DFT results

formula & symmetry & case & theory & result & measured \\
\hline
(001) AuLaZn2 surface & Cmcm, orthorhombic & 10.1 Å slab & BEEF-vdW & density of states within about 0.2 eV of the Fermi level 0.795 states/eV per atom & - \\
FeMn & P-6m2, hexagonal & - & GGA-PBEsol & density of states within about 0.2 eV of the Fermi level 1.143 states/eV per atom; mean Fermi velocity 3.508 10⁵ m/s & - \\
(010) ordered Hf0.5Zr1.5N surface & Amm2, orthorhombic & 11.4 Å slab & r2SCAN+SOC & density of states within about 0.2 eV of the Fermi level 0.603 states/eV per atom & - \\
(100) Au3CoNi2Sn6 surface & C2/m, monoclinic & 19.0 Å slab & r2SCAN+rVV10 & density of states within about 0.2 eV of the Fermi level 0.549 states/eV per atom & - \\
B19 AuTi & Pmma, orthorhombic & - & r²SCAN & density of states within about 0.2 eV of the Fermi level 0.739 states/eV per atom; mean Fermi velocity 3.648 10⁵ m/s; spin polarisation near the Fermi level 11.88 %; largest spin moment on one atom 0.991 μB & ordered moment = 0.15 μB (for Ti, at 2 K, by neutron diffraction, on a polycrystal) \\
2H-S2V & - & nanosheet, 1L & rev-vdW-DF2 & density of states within about 0.2 eV of the Fermi level 0.501 states/eV per atom; spin polarisation near the Fermi level -24.96 %; largest spin moment on one atom 0.793 μB & - \\
(110) Ir4Rh surface & I4/m, tetragonal & 4.3 Å slab & GGA-PBEsol & density of states within about 0.2 eV of the Fermi level 1.856 states/eV per atom & - \\
CuPtSb & F-43m & - & MGGAC & density of states within about 0.2 eV of the Fermi level 0.429 states/eV per atom; mean Fermi velocity 9.626 10⁵ m/s & - \\
(001) Ca4InPd surface & C2/c, monoclinic & 11.2 Å slab & HSE & density of states within about 0.2 eV of the Fermi level 0.469 states/eV per atom & - \\
(110) Ir2TaTi surface & P4/mmm, tetragonal & 6.1 Å slab & GGA-PBEsol & density of states within about 0.2 eV of the Fermi level 0.868 states/eV per atom & - \\
(110) PtRh4Ta5 surface & P4/mmm, tetragonal & 4.0 Å slab & LDA & density of states within about 0.2 eV of the Fermi level 0.976 states/eV per atom & - \\
(100) AlFe3 surface & I4/mmm, tetragonal & 10.0 Å slab & GAM & density of states within about 0.2 eV of the Fermi level 0.865 states/eV per atom; spin polarisation near the Fermi level -51.94 %; largest spin moment on one atom 2.853 μB & - \\